the gas-phase ligand exchange RuCl4 + AlH3 → RuHCl3 + AlH2Cl / ωB97X-D3(BJ) (remark: a ground state's spin is unsure) / newly formed Ru–H bond distance in product 1 1.52 Å / Ru–H Mayer bond order in the first product (new bond) 0.95 / Hirshfeld stockholder charge on the first product's ruthenium atom 0.44 e
the gas-phase reaction SiMe4 + HF → SiMe3F + CH4 / PBE0-D3(BJ) / size of the imaginary frequency along the reaction coordinate at the transition state 845 cm-1 / transition-state F-H bond length (bond being broken) 1.234 Å / transition-state Si-C bond length (bond being broken) 2.193 Å / dTS(C-H), forming bond 1.288 Å / dTS(Si-F), forming bond 2.055 Å
CO₂ on clean W(110), undissociated, 0.88 molecules/nm² / r²SCAN+rVV10 (remark: at best metastable, as a reacted form is lower in r2SCAN+rVV10) / sum of the net atomic Bader charges over the adsorbate -1.52 e / work function shift upon adsorption 0.20 eV
bare C54 TiSi₂(001) surface, MoCl5 adsorbed on a full inhibitor layer of butanethiol (bound by BuSH → C4H9S* + H*; 5.1 per nm²), 1.57 nm² surface unit cell / transition-state theory on r²SCAN+rVV10 (remark: not checked against measurements; each molecule is taken to wait as the bound ion; the adsorbed precursor is ionized, so this holds only at about one per cell; the slab has a lower form; with estimated vibrations) / activation energy of non-dissociative desorption at 400 °C (Arrhenius) 1.48 eV / log10 of the frequency factor for molecular desorption in s⁻¹ at 400 °C 16.8 / log10 of the rate constant for non-dissociative desorption in s⁻¹ at 250 °C 2.6 / log10 of the rate constant for non-dissociative desorption in s⁻¹ at 400 °C 5.8 / log10 of the rate constant for non-dissociative desorption in s⁻¹ at 550 °C 7.8
otherwise H-terminated AlN(0001), reaction Ga(CH3)3(g) + NH2* → NH(Ga(CH3)2)* + CH4(g) (exchange with a surface group; the two bonds swap partners) at a surface Al atom, θ(H) = 3/4, H adsorbed on a neighbouring Al atom, in-plane cell area 1.00 nm² / r²SCAN+rVV10 (remark: the surface rearranged as it relaxed) / new Ga-N bond length in the product 2.01 Å
half-Heusler SnAuMg (F4̄3m, No. 216) / DFT-PBEsol / unit-cell parameter a 6.420 Å [expt.: a = 6.41 Å (diffraction)]
loss of one H atom from adsorbed CH₂CCH₂ to the Mo(321) surface, leaving CH₂CCH* and H* / optB88-vdW//rev-vdW-DF2 (remark: the same calculation in rev-vdW-DF2 missed its lab check) / ETS − EIS, with the adsorbed reactant as initial state 0.40 eV / transition-state level on the energy profile, with the gas-phase reactant as zero -2.40 eV
180° ferroelectric domain wall lying in the (314̄0) plane of wurtzite GaN, kinked IDB*, kink spacing 3½ cells, migrating by kink motion / r²SCAN+rVV10 (remark: not checked against measurements) / domain wall energy per unit area 381.1 mJ/m² / domain-wall migration barrier per unit area 153.8 mJ/m² / critical field for barrierless motion of the entire domain wall at 0 K 27 MV/cm / polarisation change across the domain wall 268.4 μC/cm2